Computed values

optB88-vdW run on Ruddlesden-Popper dibarium stannate (space group I4/mmm, #139), (001) in-plane biaxial strain of +0.8% finished: volume per atom = 17.4 Å^3/atom; vs expt.: unstrained Ba2SnO4 (I4/mmm): volume = 16.17 Å³/atom (diffraction)